{"formula": "HfTiO₄ (hafnium titanate)", "sg": "I4̄m2", "case": "+1.5% shear, axes [110] and [001]", "xc": "rSCAN", "remark": "doubtful: the cells may differ in a second way, such as a distortion that only some of them made, so their differences needn't come from the stated change", "calculated band gap [eV]": 2.84, "observed": "HfTiO4 (orthorhombic, Pbcn): optical gap 3.42 eV (film, as deposited, indirect allowed transition, XPS Hf:Ti 0.48:0.52, optical absorption)"}
{"formula": "W₂N (ditungsten nitride)", "sg": "P3̄1m", "case": "-2% (0001) biaxial strain", "xc": "r2SCAN", "calculated band gap [eV]": 0.00}
{"formula": "Ni₂B (dinickel boride)", "sg": "I4/mcm", "case": "using the Fe₂B cell parameters", "xc": "r2SCAN", "calculated band gap [eV]": 0.00, "observed": "unstrained Ni2B (I4/mcm): band gap 0 eV (metallic, no gap)"}
{"formula": "BaPbZr₂O₆", "sg": "P4/mmm", "xc": "PW91", "calculated band gap [eV]": 3.34}
{"formula": "Sr₂OI₂", "sg": "Ibam", "xc": "PBE", "calculated band gap [eV]": 3.30}
{"formula": "GeSi2O6", "sg": "C222", "xc": "LAK", "calculated band gap [eV]": 5.05}
{"formula": "Zn₂SSe", "sg": "P3m1", "xc": "HSE06@PBE", "calculated band gap [eV]": 2.57}
{"formula": "WMo₃Te₈", "sg": "Imm2", "case": "external pressure of 1.5 GPa", "xc": "HSEsol", "calculated band gap [eV]": 1.07}
{"formula": "MgCdSn₂O₆", "sg": "R3", "case": "+5.4% shear, axes [112̄0] and [0001]", "xc": "PBE", "calculated band gap [eV]": 1.60}
{"formula": "BaAl₂HfO₆", "sg": "P4/mmm", "xc": "HSE06@PBE", "calculated band gap [eV]": 3.81}
{"formula": "PtGeSb₂TeSe₄", "sg": "Cm", "xc": "PBE", "calculated band gap [eV]": 0.00}
{"formula": "CoFe₃", "sg": "P4/mmm", "case": "+1.5% (001) biaxial strain", "xc": "PBEsol", "calculated band gap [eV]": 0.00}
{"formula": "B2 LiMg", "sg": "Pm-3m", "case": "at 3 GPa", "xc": "PBE", "calculated band gap [eV]": 0.00}
{"formula": "Ge₄SSe₃", "sg": "Cm", "xc": "LDA", "calculated band gap [eV]": 0.85, "observed": "GeS0.25Se0.75 (alloy, Pnma): band gap 1.27 eV (nanostructure, diffuse reflectance)"}
{"formula": "Hf5Zr2N7", "sg": "C2/m", "case": "+2% biaxial strain in the (010) plane", "xc": "PBE", "calculated band gap [eV]": 0.00}
{"formula": "Cu₃V₂Sb₄", "sg": "P6₃/mmc", "case": "uniaxial [11̄00] strain of -0.75%", "xc": "r2SCAN", "calculated band gap [eV]": 0.00}